Simulation summary

Compound; Symmetry; Case; expt.; Method; Remark; Result
trigonal ordered In0.5Ga0.5Se0.75Te0.25; P3m1; -; -; PBE+D3(BJ); -; "a-axis length 3.970 angstrom; cell length c 16.37 angstrom; crystallographic density Dx 5.452 g/cm³; average nearest-neighbor distance ⟨dNN⟩ 2.605 angstrom"
4H-Ba0.5Sr0.5MnO3; -; (0001)-plane biaxial strain: +2%; -; DFT (PBEsol); not the ground state; "a-axis length 5.659 angstrom; cell length c 9.014 angstrom; crystallographic density Dx 5.723 g/cm³; average nearest-neighbor distance ⟨dNN⟩ 2.090 angstrom; shortest bond length from O to its first coordination sphere 1.906 angstrom; longest O–neighbour distance in the first coordination sphere 1.918 angstrom"
monoclinic TiTa2NbC4; P2/m; uniaxial strain ε = -0.8% along [010]; -; DFT (PBE); -; "a-axis length 5.453 angstrom; lattice parameter b 3.121 angstrom; cell length c 5.460 angstrom; crystallographic density Dx 10.44 g/cm³; average nearest-neighbor distance ⟨dNN⟩ 2.212 angstrom; shortest bond length from C to its first coordination sphere 2.205 angstrom"
CdI2-type FeI2; -; (0001)-plane biaxial strain: +3%; "unstrained FeI2 (P-3m1): a = 4.03 Å; unstrained FeI2 (hexagonal, P-3m1): density = 5315 kg/m³ (298 K)"; rev-vdW-DF2; -; "a-axis length 4.077 angstrom; cell length c 6.497 angstrom; crystallographic density Dx 5.497 g/cm³; average nearest-neighbor distance ⟨dNN⟩ 2.833 angstrom; shortest bond length from I to its first coordination sphere 2.833 angstrom; longest I–neighbour distance in the first coordination sphere 2.833 angstrom"
Ag3VO4; I-42m; at 4 GPa; -; DFT (PBE); -; "a-axis length 4.958 angstrom; cell length c 9.749 angstrom; crystallographic density Dx 6.077 g/cm³; average nearest-neighbor distance ⟨dNN⟩ 1.947 angstrom; average of the 4 shortest interatomic distances from the Ag site 2.299 angstrom"
orthorhombic Ba3Ti2SnO9; Cmmm; (001)-plane biaxial strain: +1%; -; DFT (PBE); -; "a-axis length 5.827 angstrom; lattice parameter b 17.48 angstrom; cell length c 4.068 angstrom; crystallographic density Dx 6.174 g/cm³; average nearest-neighbor distance ⟨dNN⟩ 2.185 angstrom; shortest bond length from O to its first coordination sphere 2.002 angstrom"
YNbN2S; P-6m2; +0.5% uniaxial strain along [0001]; -; DFT (PBEsol); -; "a-axis length 3.637 angstrom; cell length c 12.71 angstrom; crystallographic density Dx 5.517 g/cm³; average nearest-neighbor distance ⟨dNN⟩ 2.187 angstrom; shortest bond length from S to its first coordination sphere 2.779 angstrom; longest S–neighbour distance in the first coordination sphere 2.896 angstrom"
orthorhombic ordered PbZr0.5Ti0.5O3; Amm2; uniaxial strain ε = -1% along [100]; -; DFT-LDA; -; "a-axis length 3.946 angstrom; lattice parameter b 7.954 angstrom; cell length c 8.301 angstrom; crystallographic density Dx 8.279 g/cm³; average nearest-neighbor distance ⟨dNN⟩ 2.026 angstrom; shortest bond length from Zr to its first coordination sphere 1.967 angstrom"
cubic CrIr3; Pm-3m; -; a = 3.801 Å (α', ordered Cu3Au type); DFT (PBEsol); -; "a-axis length 3.779 angstrom; crystallographic density Dx 19.34 g/cm³; average nearest-neighbor distance ⟨dNN⟩ 2.672 angstrom"
monoclinic AuCu3Sn4; C2; (001)-plane biaxial strain: +0.5%; -; r2SCAN meta-GGA; -; "a-axis length 11.16 angstrom; lattice parameter b 7.332 angstrom; cell length c 8.375 angstrom; crystallographic density Dx 9.035 g/cm³; average nearest-neighbor distance ⟨dNN⟩ 2.611 angstrom; shortest bond length from Au to its first coordination sphere 2.631 angstrom"
monoclinic Ba2BiTaO6; C2/m; (001)-plane biaxial strain: -0.5%; -; DFT (PBEsol); -; "a-axis length 10.35 angstrom; lattice parameter b 5.979 angstrom; cell length c 6.097 angstrom; crystallographic density Dx 8.169 g/cm³; average nearest-neighbor distance ⟨dNN⟩ 2.159 angstrom; shortest bond length from Bi to its first coordination sphere 2.336 angstrom"
orthorhombic Ta3W2C5; Immm; (001)-plane biaxial strain: -1%; -; DFT (PBE); -; "a-axis length 3.096 angstrom; lattice parameter b 4.389 angstrom; cell length c 15.85 angstrom; crystallographic density Dx 14.97 g/cm³; average nearest-neighbor distance ⟨dNN⟩ 2.195 angstrom; shortest bond length from W to its first coordination sphere 2.195 angstrom"